Computed values

Formula & Symmetry & Case & measured & Functional & Result \\
\hline
Zr$_2$MnFeIr$_2$Al$_2$ & P$\bar{4}$m2, tetragonal & - & - & DFT-PBEsol & DOS within ~0.2 eV of E$_F$ 0.673 states/eV per atom; DOS spin polarization near E$_F$ -78.74 %; maximum site-projected spin moment 0.995 μ_B; magnetocrystalline anisotropy energy (MAE, easy axis positive) -0.049 meV/atom; uniaxial magnetocrystalline anisotropy constant K$_u$ (positive for easy axis) -0.532 MJ/m³; atomic orbital magnetic moment (most magnetic element) 0.057 μ_B \\
C12H12N2Te2 & P-1 & at 4 GPa & C12H12N2Te2 (P-1) at ambient pressure: volume 11.63 Å³/atom (93 K, diffraction) & r2SCAN+D3(BJ) & mean atomic volume 9 Å^3/atom \\
Zr$_3$Si$_5$C$_8$ & P3m1, trigonal & - & - & DFT-PBEsol & ΔE$_f$ 0.0 eV/atom \\
CrCo$_2$Ge & Fm$\bar{3}$m, cubic & -1.5% (110) biaxial strain & - & MS2 & mean atomic volume 11 Å^3/atom \\
HfWN & P4/nmm, tetragonal & - & - & PET-OMat-S (machine-learned potential) & mean atomic volume 13 Å^3/atom \\
Cd$_2$ZnS$_2$Se & Imm2, orthorhombic & - & - & vdW-DF & directional harmonic mean hole mass ⟨1/m$_h$*⟩⁻¹ 0.297 m₀ \\
Mo3Co2NiSi3 & P3m1 & +2% uniaxial strain along [1-100], other dimensions held & - & DFT-r2SCAN & average nearest-neighbor distance 2.356 Å; shortest Si–neighbor distance in the first coordination shell 2.270 Å; longest Si–X distance (X = first-shell neighbor) 2.858 Å \\
ScAl$_2$CNO & R$\bar{3}$m, rhombohedral & - & - & MACE-MPA-0 (machine-learned potential) & mean atomic volume 11 Å^3/atom \\
Ba$_2$ZnBi$_2$ & Ibam, orthorhombic & uniaxial strain ∥ [010]: +1.2% & unstrained Ba2ZnBi2 (Ibam): volume 36.96 Å³/atom (200 K, diffraction) & DFT-PBEsol & mean atomic volume 37 Å^3/atom \\
TiTaGe & P4/nmm, tetragonal & lattice parameters set to HfTaGe values & - & DFT-PBEsol & DOS within ~0.2 eV of E$_F$ 0.605 states/eV per atom \\
Ge$_3$Sc$_2$Se$_3$Te$_3$ & R3m, rhombohedral & - & - & rev-vdW-DF2 & DOS within ~0.4 eV of E$_F$ 0.249 states/eV per atom \\
silver indium ditelluride (AgInTe$_2$) & Pca2$_1$, orthorhombic & - & - & evGW0@r2SCAN & median energy of optical excitations 3.161 eV \\